Cu4Si2Te5Se (No. 1) by HSE06 hybrid DFT -> theoretical E_g 0.95 eV
Ti4Ru5Si (P4/mmm) by HSE06 hybrid DFT -> theoretical E_g 0.00 eV
FrZnI3 (No. 36) by TASK -> theoretical E_g 4.79 eV
RhNi3 (No. 139), (100) slab, thickness t = 5.3 Å by HSEsol -> theoretical E_g 0.00 eV
Rb2CdFCl3 (No. 71), (100) slab, thickness t = 11.1 Å by HSE12s -> theoretical E_g 4.77 eV
IrRh2In3, slab model of the (010) surface, ~13 Å slab cut parallel to {110} of the cubic parent structure, with Ga occupying the outermost In sites by HISS+SOC -> theoretical E_g 0.00 eV
Ge2Si (No. 5) by SG4 -> theoretical E_g 0.64 eV
AuCu4 (No. 139), (110) slab, thickness t = 7.7 Å by HSE12s -> theoretical E_g 0.00 eV
RhCo2Al4 (No. 166), (11-20) slab, thickness t = 10.2 Å by HSE12 -> theoretical E_g 0.00 eV
Ca5MgTe6 (No. 12) by PBE0 -> theoretical E_g 3.06 eV
AgAl3As2Te2 (No. 115) by HSE06 hybrid DFT -> theoretical E_g 1.57 eV
HfPd4Zn5 (P4/mmm), (101) surface, 9.1 Å film by HSE06 hybrid DFT -> theoretical E_g 0.00 eV
MgHgZn2S4 (No. 8) by DFT (PBEsol) (remark: doubtful: it relaxed to a cell whose proportions differ from the given one's by over 8%) -> theoretical E_g 0.96 eV
GaAlSb2 (No. 122) by BLYP -> theoretical E_g 0.64 eV
ReAl12 (No. 204), (001) slab, thickness t = 11.2 Å by DFT (PBEsol) -> theoretical E_g 0.00 eV
NiAs-type NbS (P63/mmc), (10-10) surface, 11.3 Å film by HSE12s -> theoretical E_g 0.00 eV
Fe6Co2PdPtNi6 (No. 42) by GAM -> theoretical E_g 0.00 eV
Hg2GeSiP4 (No. 82) by HSE06 hybrid DFT -> theoretical E_g 1.56 eV
SrNiGe2 (No. 65) by HSEsol -> theoretical E_g 0.00 eV
L12 Pt3Al, (311) slab, thickness t = 4.7 Å by HISS -> theoretical E_g 0.00 eV
MgAu2Ga (No. 194) by r2SCAN meta-GGA -> theoretical E_g 0.00 eV
VSn (No. 191) by DFT-LDA -> theoretical E_g 0.00 eV
Co4Pt4Ni (No. 139) by HSE06 hybrid DFT -> theoretical E_g 0.00 eV
copper(II) tantalate (No. 44) by HSE06 hybrid DFT -> theoretical E_g 3.15 eV; vs lab value: CuTa2O6 (phase not stated): band gap 2.4 eV (approximate)
CaCuPd3Zn2 (No. 42) by r2SCAN meta-GGA -> theoretical E_g 0.00 eV
Al3As2Sb (No. 186), (10-10) slab, thickness t = 7.1 Å by HSE12s -> theoretical E_g 1.53 eV
CsCl-type LaAg (Pm-3m) by r2SCAN meta-GGA -> theoretical E_g 0.00 eV; vs lab value: band gap 0 eV (a metal, no gap)
LiInF3 (No. 2), (010) slab, thickness t = 9.5 Å by EV93 -> theoretical E_g 0.00 eV
Rh2NiAl4 (No. 166), (11-20) slab, thickness t = 10.3 Å by HSEsol -> theoretical E_g 0.00 eV
BaSrAs4F16 (No. 12) by r²SCAN0 -> theoretical E_g 7.45 eV
Cd5Se3Te2 (No. 119), (100) slab, thickness t = 6.6 Å by DFT-LDA -> theoretical E_g 1.19 eV; vs lab value: CdSe0.6Te0.4 (hexagonal, P63mc): band gap 1.55 eV (film, optical absorption)
Rb2PdBr4Cl2 (No. 139), (101) slab, thickness t = 11.8 Å by TASK -> theoretical E_g 1.29 eV